DFT results

Formula, Symmetry, System, experiment, Theory, Remark, Calculated electronic band gap [eV]
Ge3Si7Sn4, R3m, (10-10) plane strained biaxially by +2%, -, DFT (r2SCAN), -, 0.00
ordered In0.25Ga0.75Te0.25Se0.75, P3m1, external pressure of 6 GPa, -, HSE06+D3(BJ), -, 0.21
Mg5O6Zn, P31m, -, -, DFT (PBE), -, 3.09
O3PbZr, I4/m, -, -, HSE06@PBE, -, 3.52
ordered NiSi0.25Ge0.75, Pm, (010) plane strained biaxially by +2.4%, -, DFT (PBE), -, 0.00
ottemannite S3Sn2, -, "+3% equibiaxial strain in (010), other strain components zero", unstrained S3Sn2 (Pnma): band gap 1.1 eV, HSEsol, -, 1.30
Cs2I6PbSn, P4/mmm, -, "Cs2I6PbSn (alloy, Pnma): band gap 1.35 eV (film, optical absorption onset)", DFT (PBE), -, 0.87
HfNTi, Cmmm, "ε_[100] = -1%, uniaxial", -, DFT (PBEsol), -, 0.00
ZnSO4, F-43m, at 6 GPa, -, HSE06@PBE, -, 6.82
In2GeSiO7, Cm, +1.6% biaxial strain in the (001) plane, -, HSE06@PBE, -, 4.11
AlC2Nb3, P63/mmc, (0001) plane strained biaxially by -1%, -, DFT (r2SCAN), -, 0.00
Cu2HIO, Pnma, external pressure of 4 GPa, -, DFT (PBEsol), -, 0.87
wurtzite BN, -, "uniaxial [11-20] strain of -3%, laterally clamped", "unstrained BN (hexagonal (h-BN), P63/mmc): band gap 5.8 eV (reflection)", DFT (PBE), -, 4.88
hexagonal diamond Si, -, "ε_[0001] = +1.6%, uniaxial", "unstrained Si (4-layer polytype, P63/mmc): band gap 1.2 eV (optical transmission)", rSCAN, -, 0.69
La3O6Y, Pm, (001) plane strained biaxially by -0.5%, -, HSE06@PBE, -, 5.55
BaNi2O8P2, R-3, "+1.5% equibiaxial strain in (10-10), other strain components zero", -, DFT (PBEsol), -, 1.50
ordered In0.75Ga0.25P, R3m, (0001) plane strained biaxially by -2.4%, "In0.75Ga0.25P (P63mc): band gap 1.6 eV (nanostructure, 10 K, photoluminescence assigned to band-to-band emission)", PBEsol+D3(BJ), -, 0.75
ClFeO, P2/c, "uniaxial [100] strain of -1.5%, laterally clamped", unstrained ClFeO (Pmmn): band gap 1.9 eV, LDA+U, -, 1.81
CaSrSn2Se6, Imm2, -, -, DFT (r2SCAN), doubtful: the gap is so narrow that the bands may be crossed or inverted, 0.05
ordered Zr0.5Ti0.5Ge, R-3m, "uniaxial [0001] strain of +1.6%, laterally clamped", -, DFT-LDA, -, 0.00
AgNaO, P4/nmm, -, -, PBE+D3(BJ), -, 0.00
NbO6Sr2Ti, P4/mmm, "ε_[001] = +0.8%, uniaxial", -, DFT (PBEsol), -, 0.00
BrI2PbRb, P4/mmm, external pressure of 1 GPa, -, DFT-LDA, -, 1.20
ordered GaP0.625As0.375, Pm, (100) plane strained biaxially by +1.5%, -, HSE06@PBE, -, 1.51
BaMgS2, R-3m, -, -, GW (G₀W₀@PBE), -, 3.08
CaNPTi, R3m, -, -, DFT (PBE), -, 0.00
ordered In0.5Al0.5N, P3m1, -, "In0.5Al0.5N (alloy, wurtzite, P63mc): optical gap 2.56 eV (film, sputtered on sapphire, degenerate n-type 10^20-10^21 cm-3, Burstein-Moss shifted)", DFT-LDA, -, 1.14
wurtzite HgS, P63mc, -, "HgS (α (cinnabar, hexagonal), P3121): band gap 2.0 eV", BLYP, -, 0.00
C2GaV, P3m1, "+3.6% equibiaxial strain in (0001), other strain components zero", -, DFT-LDA, -, 0.00
K2Be2AsSb, P-6m2, -, -, LDA (VWN), -, 0.47
I2Mg, R-3m, (0001) plane strained biaxially by -0.8%, -, HSE06@PBE, -, 4.13
AlCoRuTa, P4mm, -, -, DFT-LDA, -, 0.00